Simulation summary

With HSE06@PBE, we obtain for NbN(110) (space group No. 109) (17.5 Å film) a calculated minimum direct band gap of 0.823 eV. Calculations on ScCu₂N₂Cl(112̄0) (space group No. 187) (6.3 Å film) with PET-MAD-S 1.6 (machine-learned potential) yield an E_surf of 0.71 J/m^2. When bulk HfS2 (P-3m1) is measured, the band gap is 1.7 eV. With PBE0@PBE, we obtain for an isolated sheet of 1T-HfS₂ (5 layers) a calculated electronic band gap of 2.56 eV. With DFT (PBEsol), we obtain for Ga₃Al₂P₃As₂ (space group No. 8) a bulk modulus B0 of 80 GPa. Calculations on the neutral point defect V_O in Zn₂HfO₄ (space group No. 227) (28-atom cell) with DFT (PBE) yield a calculated largest energy gap near the Fermi level of 1.955 eV and a calculated electronic gap between occupied and empty levels of 1.955 eV. Calculations on Mg₃ZnSi₄N₈ (space group No. 1) with DFT (PBE) yield an average volume per atom of 10.8 A^3/atom. In experiments on Mg0.5Zn0.5O (alloy), the band gap is 4.5 eV (film). With HSE06@PBE, we obtain for MgZnO₂ (space group No. 65) a calculated largest energy gap near the Fermi level of 3.678 eV and a calculated electronic gap between occupied and empty levels of 3.678 eV. With SevenNet-0 (machine-learned potential), we obtain for the (110) surface of Au3CuIn2 (space group P4mm) (5.0 Å film) an E_surf of 0.34 J/m^2. With DFT (PBE), we obtain for an isolated sheet of SnAsSe₃ a calculated largest energy gap near the Fermi level of 0.667 eV and a calculated electronic gap between occupied and empty levels of 0.667 eV. Calculations on ZrSnO₄ (space group No. 141) with rigid-ion Morse (force field) yield an average volume per atom of 13.5 A^3/atom. With DFT (PBEsol), we obtain for InAl₂P₂As (space group No. 44) a heat of formation of -0.41 eV/atom. With r²SCAN+rVV10, we obtain for HfOS(001) (space group No. 198) (11.3 Å film) a conduction band minimum below the vacuum level of 2.82 eV. With DFT (r2SCAN), we obtain for CoPtSi₂(100) (space group No. 31) (5.1 Å film) (remark: doubtful: it includes the strain energy of another functional's geometry) an E_surf of 2.03 J/m^2. Calculations on Li₂Mg(100) (space group No. 63) (4.9 Å film) with DFT (PBE) yield an E_surf of 0.48 J/m^2. In the lab, bulk GaAs (zincblende, F-43m) shows a band gap of 1.42 eV (298 K). Calculations on wurtzite GaAs(101̄0) (6.9 Å film) with HSE06@PBE yield a calculated electronic band gap of 1.76 eV. With DFT (PBEsol), we obtain for the (10-11) surface of hexagonal diamond Sn (space group P63/mmc) (8.8 Å film, hydrogen-capped) a centre-to-centre vertical distance between the film's highest and lowest atoms other than hydrogen of 8.560 Å and a minimum interatomic distance excluding H atoms of 2.801 Å. With PET-MAD-S 1.6+D3(BJ) (machine-learned potential), we obtain for HfZr3Si4S4 (space group I4mm) a polycrystalline transverse sound velocity of 3.909 km s⁻¹ and a θD^el of 504.2 K. With optB86b-vdW, we obtain for Cd₃S₂Se(010) (space group No. 44) (6.3 Å film) (remark: doubtful: it includes the strain energy of another functional's geometry) an E_surf of 0.55 J/m^2. With r²SCAN+D3(BJ), we obtain for Bi3SbS4Br4 (space group Pm) (remark: doubtful: it includes the strain energy of another functional's geometry) a SbSBr–BiSBr mixing energy (Pnma endmembers as reference) of 0.51 meV per atom. With DFT (PBE), we obtain for the neutral point defect V_Ta in TiNb₂TaC₄ (space group No. 10) (32-atom cell, from the pure elements) a formation energy E_f of 5.35 eV. Calculations on the point defect N_O (next to 1 Ge and 2 Hf) in HfGeO₄ (space group No. 65) (6.25% N) with DFT (PBE) yield a cell length a of 6.561 Å, a cell length b of 6.692 Å, a lattice parameter c of 3.088 Å, a mean distance between the dopant and its 3 nearest neighbours of 2.053 Å and a relative change in mean atomic volume of 0.772 %. Measurements on the (10-10) surface of GaN (P63mc) find an electron affinity of 4.06 eV ((10-10) face, scanning tunnelling spectroscopy in vacuum). Calculations on GaN(101̄0) (8.4 Å film) with PW91 yield a conduction band minimum below the vacuum level of 4.26 eV. With hybrid DFT (HSE06), we obtain for Hg₃SSeTe(112̄0) (space group No. 156) (6.7 Å film) an ionization potential of 5.83 eV. Calculations on Cs₃KAg₂Bi₂ (space group No. 6) with DFT (PBE) (remark: doubtful) yield an orientationally averaged electronic relative permittivity εr,∞ of 7.850 and a zero-frequency electronic refractive index (directional average) of 2.802. Calculations on an isolated sheet of WMoS₂Se₂ (space group No. 8) (3 layers) with optB86b-vdW (remark: doubtful) yield a conduction band minimum below the vacuum level of 3.77 eV. With DFT (r2SCAN), we obtain for the neutral point defect V_B (next to 2 B, 3 Fe and 4 Ni) in FeNiB₂ (space group No. 31) (32-atom cell, from the pure elements) (remark: doubtful: it includes the strain energy of another functional's geometry) a formation energy E_f of 0.53 eV. With PBE+D3(BJ), we obtain for the neutral point defect Oᵢ in Pt₃SSe₅ (space group No. 156) (36-atom cell) a near-Fermi-level density of states (DOS, window half-width ≈ 0.4 eV) of 0.214 states/eV per atom. In experiments on SnO2 (P42/mnm), the electron affinity is 4.8 eV. With SCAN, we obtain for the (0001) surface of SnO2 (space group P3221) (8.3 Å film) a conduction band minimum below the vacuum level of 5.57 eV. Calculations on the neutral point defect V_Si (site 1 of 4) in SnGeSi₄N₈ (space group No. 6) (28-atom cell) with AM05 yield a total spin moment per cell of 3.998 μ_B and a largest local spin magnetic moment μ_spin of 0.894 μ_B. With PBE+D3(BJ), we obtain for In2SeS (space group R3m) a hole conductivity effective mass (directional harmonic mean) of 0.172 m_e. With DFT (PBE), we obtain for PtNiAl₃(112̄0) (space group No. 156) (4.1 Å film) an average nearest-neighbor distance of 2.494 Å, a slab thickness between the outermost nuclei of 2.179 Å and a shortest interatomic distance of 2.478 Å. Calculations on CaCdSSe (space group No. 25) with DFT (PBE) yield a cell length a of 4.387 Å, a cell length b of 4.477 Å and a lattice parameter c of 6.215 Å.